compound & space group & lab value & functional & remark & formation energy [eV per atom] \\
\hline
L12 Pd$_{3}$Fe & - & formation enthalpy -63.99 kJ/mol, or -0.1658 eV/atom (high-temperature direct synthesis calorimetry) & B3LYP & - & -0.26 \\
K4Si23 & Pm-3n & - & DFT (LDA) & - & -0.07 \\
scacchite (manganous chloride) & - & formation enthalpy -481.4 kJ/mol, or -1.663 eV/atom (298 K, quoted from the National Bureau of Standards tables) & MACE-MPA-0 (a learned potential that was trained on PBE), at its own relaxed structure and not DFT's & - & -1.08 \\
hexagonal chromium disilicide & - & formation enthalpy -23 kcal/mol, or -0.332 eV/atom (298 K) & PET-OMat (a learned potential that was trained on PBE), at its own relaxed structure and not DFT's & - & -0.34 \\
RbAuCl$_{4}$ (rubidium tetrachloroaurate(III)) & C2/c, monoclinic & formation enthalpy -614 kJ/mol (isoperibol solution calorimetry) & DFT (PBEsol) & - & -0.99 \\
NaBrO3 & P213 & formation enthalpy -342.8 kJ/mol & rVV10 & - & -0.67 \\
Pb4FeSb6S14 & P21/c & - & DFT (LDA) & - & -0.39 \\
RbCu2VS4 & Ama2 & - & HSEsol & - & -0.95 \\
BiAgP$_{2}$Se$_{6}$ & R$\bar{3}$, rhombohedral & - & revPBE & it relaxed far from the starting structure & -0.18 \\
Ag$_{2}$RbSbS$_{4}$ & P3$_{2}$21, trigonal & - & DFT (PBEsol) & - & -0.38 \\
tetragonal triuranium silicide & - & formation enthalpy -22 kcal/mol (298 K) & LAK & - & -0.27 \\
SrMgF4 & P21 & - & r2SCAN+D3 & - & -4.05 \\
BaZnOS (barium zinc oxysulfide) & Cmcm, orthorhombic & - & RPBE & - & -1.69 \\
inyoite (CaB$_{3}$O$_{3}$(OH)$_{5}$·4H$_{2}$O) & - & - & r2SCAN+D3 & - & -1.66 \\
AlB2-type scandium diboride & - & formation enthalpy -63.3 kcal/mol (298 K) & BEEF-vdW & - & -0.85 \\
TaNi3 & P21/m & - & optB88-vdW & - & -0.38 \\
CsGeI$_{3}$ (cesium triiodogermanate) & R3m, rhombohedral & - & rev-vdW-DF2 & - & -0.86 \\
InZr$_{2}$C MAX phase & P6$_{3}$/mmc, hexagonal & - & r2SCAN+D3 & - & -0.84 \\
Cs$_{2}$In$_{2}$Te$_{6}$O$_{16}$ & P$\bar{1}$, triclinic & - & DFT (PBEsol) & - & -1.33 \\
monoclinic lithium zirconium oxide & C2/c, monoclinic & formation enthalpy -1777 kJ/mol (298.15 K, isoperibol solution calorimetry) & r2SCAN+rVV10 & - & -3.00 \\
SrCu$_{2}$O$_{2}$ (strontium copper oxide) & I4$_{1}$/amd, tetragonal & - & r2SCAN+rVV10 & - & -1.55 \\
filled skutterudite Ru$_{4}$PrP$_{12}$ & - & - & OFR2 & - & -0.71 \\
D022 vanadium trialuminide & I4/mmm, tetragonal & formation enthalpy -111 kJ/mol (at 298 K, by calorimetry) & revPBE & - & -0.28 \\
bismuthinite (bismuth sulphide) & Pnma, orthorhombic & formation enthalpy -143.1 kJ/mol, or -0.2966 eV/atom (298 K, tabulated standard enthalpy of formation) & PBE0 & - & -0.36 \\